Q: What does MACE-MPA-0 (machine-learned potential) give for SnAl2PbO6 [P4/mmm]?
A: The volume is 11.0 Å^3/atom.

Task: estimate the PBEsol result for CrMo2NbN4 [P2/m] (+0.75% uniaxial strain along [100]).
Answer: volume 9.6 Å^3/atom

Task: estimate the PET-OMat-S (machine-learned potential) result for Ti3SrBa2O9 [Cmmm] (at 5 GPa).
Answer: volume 12.5 Å^3/atom

Task: estimate the PET-OMAD-S (machine-learned potential) result for In3Ag3Li2 [Cm] (+1.5% biaxial strain in the (001) plane).
Answer: volume 18.4 Å^3/atom

Q: What does LDA give for MoWN2 [P3m1] (+1.5% biaxial strain in the (0001) plane)?
A: The volume is 10.0 Å^3/atom.

Q: What does PET-MAD-S 1.6 (machine-learned potential) give for C3Sn [P-4m2]?
A: The volume is 10.2 Å^3/atom.

Q: What does PBE+D3(BJ) give for MoWV2S8 [Pmm2]?
A: The volume is 16.8 Å^3/atom.

Task: estimate the PBE result for AgY6Ca [P-6m2].
Answer: volume 30.9 Å^3/atom

Q: What does MACE-MPA-0 (machine-learned potential) give for ZnBaC2O6 [R-3m]?
A: The volume is 13.0 Å^3/atom.

Q: What does PET-OMat-S (machine-learned potential) give for TiCr3N4 [Pm-3m] (remark: not the ground state)?
A: The volume is 9.0 Å^3/atom.

Q: What does PBEsol give for palladium (Pd)?
A: The volume is 14.6 Å^3/atom.
When it is measured, the volume is 14.75 Å³/atom (diffraction).

Task: estimate the EAM (force field) result for Al5Mo [P6322] (-2% uniaxial strain along [0001]).
Answer: volume 16.9 Å^3/atom
As measured, unstrained Al5Mo (P6322) has a volume of 15.43 Å³/atom (diffraction).

Q: What does PBEsol give for lanthanum dititanate (La2Ti2O7) [Cmc21] (-3.6% uniaxial strain along [010])?
A: The volume is 12.2 Å^3/atom.
Experiment gives unstrained La2Ti2O7 (P21) a volume of 12.65 Å³/atom (diffraction).

Task: estimate the PBE result for SnLi2Mg [Fm-3m].
Answer: volume 18.6 Å^3/atom

Q: What does PET-MAD-S 1.6 (machine-learned potential) give for NaMoO3 [R-3c] (started as R3c)?
A: The volume is 11.4 Å^3/atom.

Task: estimate the PBEsol result for AuRbO2 [Cmcm] (+2.4% biaxial strain in the (001) plane).
Answer: volume 22.5 Å^3/atom
Experiment gives unstrained AuRbO2 (Cmcm) a volume of 20.89 Å³/atom (diffraction).

Task: estimate the LDA result for cubic perovskite potassium germanium iodide.
Answer: volume 38.0 Å^3/atom

Q: What does PBEsol give for Cd3Sb2 [Pn-3m]?
A: The volume is 30.1 Å^3/atom.

Q: What does PBEsol give for MoW2O9 [P-3m1]?
A: The volume is 13.7 Å^3/atom.

Task: estimate the PBEsol result for Zn3SSe2 [I-4m2].
Answer: volume 21.3 Å^3/atom

Task: estimate the PBEsol result for TaNbSi2 [Immm].
Answer: volume 15.4 Å^3/atom

Q: What does MACE-MPA-0 (machine-learned potential) give for MgGaInO4 [R3m]?
A: The volume is 12.1 Å^3/atom.

Q: What does PBE+U give for K2Fe4Zn2O7 [P42/mnm]?
A: The volume is 14.2 Å^3/atom.

Task: estimate the PET-OMat-S (machine-learned potential) result for Hf3GeO8 [Cmmm] (at 12 GPa).
Answer: volume 10.1 Å^3/atom